First-principles data

formula  space group  system  theory  net magnetic moment μ [μB per atom]  measured
Ni7Al  Fm-3m  -  r2SCAN  0.48  -
V₃Re₂Al  P4/mmm  lattice parameters set to V₃Ta₂Al values  SOGGA  0.13  -
CoPd  R3̄m  at 6 GPa  r2SCAN  1.10  CoPd (alloy, Fm-3m) at ambient pressure: saturation moment per atom 1.165 μB (magnetic induction)
Co₂NiAl  Fm3̄m  -  BEEF-vdW  0.66  -
Cr₄SiC₂P  P6̄m2  lattice parameters set to Nb₄SiC₂P values  r2SCAN  1.32  -
CrGeAl2  I4/mmm  at 15 GPa  BEEF-vdW  0.00  -
MnB  Cmcm  +1% biaxial strain in the (001) plane  LDA  0.75  unstrained MnB (Cmcm): saturation moment per atom 0.77 μB (10 K, vibrating-sample magnetometry)
Cr4InTe8  F-43m  spins up-up-down-down  MS-PBEl  0.00  -
CrO  P4₂/mmc  (001) biaxial strain, ε = -1.6%  r2SCAN  0.00  -
CsCrTe₂  R3m  at 1.5 GPa  MGGAC  0.75  -
BaCaMnO₄  I4mm  -  r2SCANh  0.00  -
CoAg  P3m1  lattice parameters set to CoCu values  r2SCAN  0.85  -